## NaC4N3 in P-1, #2
evGW0@r2SCAN results
computed largest gap near EF: 7.255 eV
computed E_LUMO − E_HOMO: 7.255 eV

## 2H-ScCuO2 in P63/mmc
hybrid DFT (HSE06) results
computed largest gap near EF: 3.665 eV
computed E_LUMO − E_HOMO: 3.665 eV
experiment: ScCuO2 (phase not stated): band gap = 3.5 eV

## Sr2SnO4 in Cmce, #64, Zr-for-Sr substitution, 1-in-8 replacement
DD-RSH-CAM results
computed largest gap near EF: 4.013 eV
computed E_LUMO − E_HOMO: 4.013 eV
experiment: undoped Sr2SnO4 (Cmce): optical gap = 4.6 eV (roughly, at an unstated temperature, by optical absorption)

## LiBeAs in P63mc, neutral As vacancy, 72-atom cell
hybrid DFT (HSE06) results
computed largest gap near EF: 1.009 eV
computed E_LUMO − E_HOMO: 0.298 eV
cell spin magnetic moment: 1 μ_B
maximum atom-resolved spin moment: 0.206 μ_B